Computed values

DFT-r2SCAN predicts that TaAlCa4O8 (space group P2_1/c, No. 14) has a magnetic moment per atom of 0.0 μ_B/atom. the study of doping limits (r2SCAN, against HSE06's band edges) predicts that tetragonal Ru2Ge3 has a depth of the n-type pinning level below the bottom of the conduction band of 0.22 eV and a VBM-referenced Fermi energy at the hole-doping limit of -0.39 eV. DFT-r2SCAN predicts that Ti4C3N (space group R-3m) has a calculated E_gap of 0.0 eV. r2SCAN+rVV10 predicts that pseudowollastonite-type strontium metagermanate has a calculated E_gap of 4.1 eV. When it is measured, the band gap is 5.2 eV (optical transmission). DFT-r2SCAN gives a (110) slab of Th2LiN3 (space group Immm, No. 71) a γ_surf of 1.0 J/m^2. DFT-r2SCAN gives Al4GaFe7 (space group P-3m1, No. 164) a volume per atom of 13 Å³/atom. DFT-r2SCAN predicts that K2CuSiO4 (space group Pca21) (remark: the magnetic order is undecided) has a maximum magnetic moment on an individual atom of 0.68 Bohr magnetons, a net magnetization of 0.10 T and a ferromagnetic stabilization energy relative to the lowest competing magnetic order of 1 meV per magnetic atom. DFT-r2SCAN gives Ta5B2C4 (space group P-6m2) a calculated density of 13.95 g cm⁻³, a signed distance to the hull of all other phases (positive above) of 19 meV/atom, an atomization energy per atom of 8.20 eV/atom and a DOS(E_F) of 0.28 per eV per atom. HSE06+D3 predicts that Bi7Cu8Au(P2Se6)8 (space group C2) has a volume per atom of 23 Å³/atom. DFT-r2SCAN gives sodium metagermanate (space group Cmc2_1, No. 36) a ΔH_f of -1.9 eV/atom. DFT-r2SCAN gives the (10-1) surface of Na3VO4 (space group P-1) a γ_surf of 0.5 J/m^2. DFT-r2SCAN predicts that a (110) slab of yttrium selenide fluoride (space group Cmcm, No. 63) has a γ_surf of 0.5 J/m^2. DFT-HSE06 predicts that GaInZnP4H4 (space group I-4, No. 82) has a hole Fermi surface complexity factor (HSE06) of 1.3, a m_h* in the lightest direction (HSE06) of 0.65 m_e, a largest eigenvalue of the HSE06 hole effective mass tensor of 0.75 m_e, a minimum same-k energy spacing between the topmost valence band and the next near the valence band maximum in HSE06 of 0.06 eV, an assured N_v*K* for holes (HSE06) of 1.3 and an assured DOS mass m_d* for holes from HSE06 of 0.83 m_e. DFT-PBEsol predicts that Al2AuLu (space group P4/mmm, No. 123) has a calculated E_gap of 0.0 eV. DFT-r2SCAN gives TcNb10UBi4O36 (space group P-1, No. 2) a calculated density of 6.51 g cm⁻³, a signed distance to the hull of all other phases (positive above) of 16 meV/atom and an atomization energy per atom of 6.16 eV/atom. DD-r2SCANH with spin-orbit coupling predicts that BeAg2SiSe2S2 (space group Pc, No. 7) has a lowest direct band-to-band transition energy minus band gap in DD-r2SCANH of 0.00 eV. r2SCAN+rVV10 gives the (001) surface of PbZn31Te32 (space group P-4m2) a γ_surf of 0.5 J/m^2. DFT-r2SCAN gives AlCr4B4 (space group Immm, No. 71) an incompressibility of 243 GPa. r2SCAN+rVV10 predicts that La2NaSb3SeI (space group C2/m, No. 12) has a volume per atom of 30 Å³/atom. DFT-r2SCAN gives a (101) slab of Ti3Zn4Ge3O16 (space group P1, No. 1) a γ_surf of 1.1 J/m^2. r2SCAN+rVV10 gives a (110) slab of HgGeSe (space group P2_1/m, No. 11) a work function φ of 4.1 eV. r2SCAN+rVV10 predicts that AlMgSbTe (space group Pca2_1, No. 29) has a calculated density of 4.00 g cm⁻³, a signed distance to the hull of all other phases (positive above) of 50 meV/atom and an atomization energy per atom of 3.30 eV/atom. DFT-r2SCAN gives Sn8YCa3P8 (space group R-3m, No. 166) a ΔH_f of -0.6 eV/atom. DFT-r2SCAN predicts that Y2Ni4Al3 (space group Cmce) has a shear modulus of elasticity of 44 GPa and a Young's modulus (Y) of 117 GPa. DFT-r2SCAN predicts that Be4Au3Cu (space group R3, No. 146) has a magnetic moment per atom of 0.0 μ_B/atom. DFT-r2SCAN gives ZnAlCrO4 (space group P4122) a magnetic moment per atom of 0.0 μ_B/atom. DD-r2SCANH with spin-orbit coupling gives IrSiTe (space group C2/c) a lowest direct band-to-band transition energy minus band gap in DD-r2SCANH of 0.13 eV. r2SCAN+U predicts that WZn2O4 (space group C2/c, No. 15) has a magnetic moment per atom of 0.0 μ_B/atom. DFT-r2SCAN gives AlHgAg (space group P-3m1, No. 164) a volume per atom of 19 Å³/atom. r2SCAN+rVV10 gives ordered Na0.5Li0.5CO2 (space group P-1, No. 2) a magnetic moment per atom of 0.0 μ_B/atom. DFT-r2SCAN gives Al2Fe3Nb3 (space group C2/c, No. 15) (remark: the magnetic order is undecided) a maximum magnetic moment on an individual atom of 2.49 Bohr magnetons, a net magnetization of 0.00 T, an absolute value of the spin polarization at E_F of 0.00 % and a ferromagnetic stabilization energy relative to the lowest competing magnetic order of -56 meV per magnetic atom. r2SCAN+rVV10 predicts that a (111) slab of IrGe4As3 (space group P1, No. 1) (remark: may be polar) has a γ_surf of 1.3 J/m^2.